Crystal & Symmetry & Case & Method & Remark & Result & measured \\
\hline
MgO & - & at 4.5 GPa & PBE0@PBE & - & theoretical E$_g$ (direct) 7.591 eV & MgO (Fm-3m) at ambient pressure: band gap = 7.8 eV (direct) \\
ReSSe & P6$_3$mc, #186 & - & PBE+D3(BJ) & - & ΔH$_f$ -0.27 eV atom⁻¹ & - \\
rock-salt BaTe & Fm-3m & - & PET-OMat-S+D3(BJ) (machine-learned potential) & - & longitudinal wave velocity of the polycrystalline aggregate 3.222 km s⁻¹; v$_t$ (polycrystal) 1.819 km s⁻¹; Debye temperature from elastic constants 172.2 K & - \\
Pb$_3$S$_2$Se & P-3m1, #164 & +1.5% uniaxial strain along [0001], other dimensions held & PBEsol & - & elastic strain energy 1.446 meV/atom; tension-positive uniaxial stress 1.219 GPa & - \\
Ca$_2$O$_6$SnTi & Pmm2, #25 & - & LDA & - & theoretical bandgap 2.53 eV & - \\
SnSiO4 & Cmmm & +6.75% shear strain between [001] and [010] & PBEsol & - & static relative permittivity 13.4 & - \\
WMoSi4 & P2 & - & r²SCAN & doubtful: it includes the strain energy of another functional's geometry & ΔH$_f$ -0.33 eV atom⁻¹ & - \\
LaTe & Fm-3m & on the lattice of LaSe & PET-OMAD-S (machine-learned potential) & - & c$_{11}$ 342.2 GPa; c$_{12}$ 43.25 GPa; c$_{44}$ -2.93 GPa & - \\
cubic HfO2 & Fm-3m & - & r2SCAN+D3(BJ) & - & E − E(P42/nmc) 30.06 meV/atom & - \\
AlInO$_3$ & R3c, #161 & -4.5% uniaxial strain along [11-20] & GW (G0W0 from PBE) & - & theoretical bandgap 4.45 eV & - \\
α-O$_3$W & P4/nmm, #129 & - & PET-OMAD-S (machine-learned potential) & - & average volume per atom 13.9 A^3/atom & volume = 13.83 Å³/atom (diffraction) \\
BiLiPd$_2$ & P4/mmm, #123 & P4/mmm order with 33% unlike pairs & PBE & doubtful: it includes the strain energy of another functional's geometry & energy per atom referenced to the Fm-3m atomic arrangement 107.5 meV/atom & - \\